DFT results

Q: What does HSE06 give for Hf2ZrSiO8 (space group I-4m2, No. 119) (biaxial ε∥ = +1.5%, (001) plane)?
A: The theoretical E_gap is 6.0 eV.

Q: What does PW91 give for TiMo2 (space group Fmmm, No. 69) (ε_[010] = +2%, uniaxial)?
A: The density of states N(E) averaged over approximately EF ± 0.2 eV is 1.071 states/eV per atom and the mean magnitude of the group velocity on the Fermi surface is 4.481 10⁵ m/s.

Q: What does PET-OMat-S (machine-learned potential) give for InBP2 (space group P3m1, No. 156)?
A: The lowest optical phonon frequency at Γ (imaginary shown as negative) is 101.4 cm⁻¹.

Q: What does r²SCAN give for CuPbF6 (space group P-1, No. 2)?
A: The largest local spin magnetic moment μ_spin is 0.846 μB.

Q: What does PBE give for Ti2MoPtSi4 (space group Pm, No. 6) (remark: doubtful: it includes the strain energy of another functional's geometry)?
A: The enthalpy of formation is -0.5 eV atom⁻¹.

Q: What does MACE-MPA-0 (machine-learned potential) give for CdSiCS (space group P3m1, No. 156)?
A: The enthalpy of formation is 0.4 eV atom⁻¹.

Task: estimate the r2SCAN+D3(BJ) result for a 2D form of Ge3Si3P4As2 (biaxial in-plane strain ε = +4%) (remark: doubtful).
Answer: E_vac − E_VBM 5.8 eV

Q: What does PET-OMat-S (machine-learned potential) give for BaBiO2Cl (space group Cmcm, No. 63) (biaxial ε∥ = +1%, (001) plane)?
A: The lowest optical phonon frequency at Γ (imaginary shown as negative) is 54.62 cm⁻¹.

Task: estimate the PET-OMAD-S+D3(BJ) (machine-learned potential) result for Cd7S4Se3 (space group R3m, No. 160) (remark: without LO-TO splitting).
Answer: highest phonon wavenumber at q = 0 (without LO–TO splitting) 300 cm⁻¹

As measured, GaNi3 (Pm-3m) has a C12 of 123.2 GPa (rectangular parallelepiped resonance) and a C44 of 107.5 GPa (rectangular parallelepiped resonance).
Task: estimate the PBEsol result for L12 GaNi3.
Answer: elastic stiffness coefficient c12 179.0 GPa, elastic stiffness coefficient c44 129.2 GPa, largest local spin magnetic moment μ_spin 0.283 μB, polycrystalline Poisson's ratio ν (Hill average) 0.320, polycrystalline longitudinal sound velocity 5.929 km s⁻¹ and polycrystalline transverse sound velocity 3.049 km s⁻¹

Q: What does PBEsol give for CaMgGe (space group F-43m, No. 216) (biaxial ε∥ = -1%, (111) plane)?
A: The lowest optical phonon frequency at Γ (imaginary shown as negative) is 206.4 cm⁻¹.

Measurements on AgNbO3 (perovskite) find a band gap of 2.8 eV.
Q: What does PBEsol give for silver niobate (space group P4/mbm, No. 127)?
A: The theoretical E_gap is 0.8 eV.

Q: What does PBE give for a 2D form of ZnBi2Te4 (cell parameters taken from MnBi2Te4)?
A: The E_vac − E_VBM is 5.1 eV.

Task: estimate the LDA result for BaPbZr2O6 (space group Pmm2, No. 25) (+3% biaxial strain in (001), no Poisson relaxation).
Answer: avg. NN distance rNN 2.199 angstrom, minimum distance from O to its nearest neighbors 2.015 angstrom and maximum first-shell bond length around oxygen 2.156 angstrom

Q: What does PET-MAD-S 1.6 (machine-learned potential) give for B3NAsSb (space group P3m1) (remark: without LO-TO splitting)?
A: The highest phonon wavenumber at q = 0 (without LO–TO splitting) is 1177 cm⁻¹.

Q: What does LDA give for CuInSSe (space group R3m, No. 160)?
A: The density of states N(E) averaged over approximately EF ± 0.2 eV is 0.460 states/eV per atom and the mean magnitude of the group velocity on the Fermi surface is 4.350 10⁵ m/s.

Task: estimate the PBEsol result for In3GaP4 (space group R3m) (+3% uniaxial strain along [0001]).
Answer: volume 24 Å³ per atom

Task: estimate the AM05 result for GeSi7 (space group Pm, No. 6) (ε_[001] = -1.2%, uniaxial).
Answer: theoretical direct band gap 0.180 eV

Q: What does PET-MAD-S 1.6 (machine-learned potential) give for Ba2Sn2Se3S (space group I4/mmm) (at 1 GPa)?
A: The volume is 31 Å³ per atom.

In experiments on NbN (Fm-3m), the shear modulus is 165 GPa (Voigt average of elastic constants measured by neutron scattering), the Young's modulus is 360 GPa (cubic, 298 K), the C11 is 608 GPa (295 K, neutron scattering) and the C12 is 134 GPa (295 K, neutron scattering).
Q: What does PBEsol give for cubic niobium nitride?
A: The density of states N(E) averaged over approximately EF ± 0.2 eV is 0.451 states/eV per atom, the mean magnitude of the group velocity on the Fermi surface is 8.614 10⁵ m/s, the Voigt–Reuss–Hill shear modulus is 141.8 GPa, the E_Hill is 372.0 GPa, the elastic stiffness coefficient c11 is 719.9 GPa and the elastic stiffness coefficient c12 is 133.0 GPa.

When FeO (Fm-3m) is measured, the volume is 10.12 Å³/atom (298 K, diffraction).
Q: What does PBE give for FeO (space group Fm-3m)?
A: The volume is 10 Å³ per atom.

Q: What does PBEsol give for LiAg7O4 (space group R-3m)?
A: The electron band mass is 1.56 mₑ.

Q: What does PBEsol give for In4AlAs5 (space group R3m)?
A: The volume is 27 Å³ per atom.

Experiment gives unstrained NaTl (Fd-3m) a volume of 25.97 Å³/atom (diffraction).
Q: What does PET-MAD-S 1.6 (machine-learned potential) give for sodium thallide (space group Fd-3m, No. 227) (biaxial ε∥ = +3%, (110) plane)?
A: The volume is 27 Å³ per atom.

Experimentally, PbHfO3 (Pbam) has a volume of 14.10 Å³/atom (100 K, diffraction).
Task: estimate the MACE-MPA-0 (machine-learned potential) result for lead hafnate (space group I4/m, No. 87).
Answer: volume 18 Å³ per atom

Q: What does MACE-MPA-0+D3(BJ) (machine-learned potential) give for K2LaAlTe4 (space group C2/m, No. 12)?
A: The volume is 33 Å³ per atom.

Q: What does PBEsol give for CoCu (space group Pm-3m, No. 221) (remark: without LO-TO splitting)?
A: The highest phonon wavenumber at q = 0 (without LO–TO splitting) is 281 cm⁻¹.

Q: What does PET-OMAD-S (machine-learned potential) give for TiTa5C6 (space group P-3m1, No. 164)?
A: The enthalpy of formation is -0.8 eV atom⁻¹.

In the lab, unstrained SiC (2H, P63mc) shows a band gap of 3.2 eV.
Task: estimate the GW (G0W0 from PBE) result for 2H-SiC (space group P63mc) (-1.5% uniaxial strain along [11-20]).
Answer: theoretical E_gap 3.0 eV

Task: estimate the PBEsol result for Sr2TiMoO6 (space group I4/m) (+2% biaxial strain in the (110) plane).
Answer: volume 12 Å³ per atom

Q: What does PBEsol give for InGaO3 (space group R3c, No. 161) (biaxial ε∥ = +1.5%, (0001) plane)?
A: The hole effective mass (harmonic mean over directions) is 1.625 mₑ, the strain energy per atom is 5.615 meV/atom and the average in-plane normal stress (+ tensile, − compressive) is 5.613 GPa.

Experimentally, MgSiO3 (Pbca) has a volume of 10.42 Å³/atom (diffraction).
Q: What does SevenNet-0 (machine-learned potential) give for HT-clinoenstatite magnesium metasilicate?
A: The volume is 11 Å³ per atom.